| crystal | space group | system | functional | remark | result | experiment |
|---|---|---|---|---|---|---|
| HfO2 | P42/nmc | under biaxial strain of -1% in the (001) plane | HSE06@PBE | - | computed smallest direct gap 6.496 eV | unstrained HfO2 (phase not stated): smallest direct gap = 5.9 eV |
| Cu4S2SeTe | P3m1 | - | PET-MAD-S 1.6 (machine-learned potential) | - | bulk modulus 79 GPa | - |
| TiNbCo4 | F-43m | under biaxial strain of -0.75% in the (001) plane | SevenNet-l3i5 (machine-learned potential) | - | energy relative to the unstrained cell 0.988 meV/atom; mean in-plane stress, positive in tension -1.694 GPa | - |
| anatase TiO2 | I41/amd | - | DFT (PBE) | - | lowest optical phonon at the zone centre (negative if imaginary) 115.7 cm⁻¹ | - |
| V2SiGe3 | Amm2 | - | PBE+SOC | - | computed band gap 0.0 eV | - |
| La2Zr2O7 pyrochlore | - | +3% [001] uniaxial strain | DFT (PBE) | - | volume 15 Å³/atom | unstrained La2Zr2O7 (Fd-3m): volume = 14.35 Å³/atom (diffraction) |
| CaCdGe | P-62m | - | WC | doubtful: it includes the strain energy of another functional's geometry | formation energy -0.5 eV/atom | - |
| Sb2Se2Te | R-3m | -1% biaxial strain in the (0001) plane | r2SCAN+rVV10 | - | lowest optical phonon at the zone centre (negative if imaginary) 55.13 cm⁻¹ | - |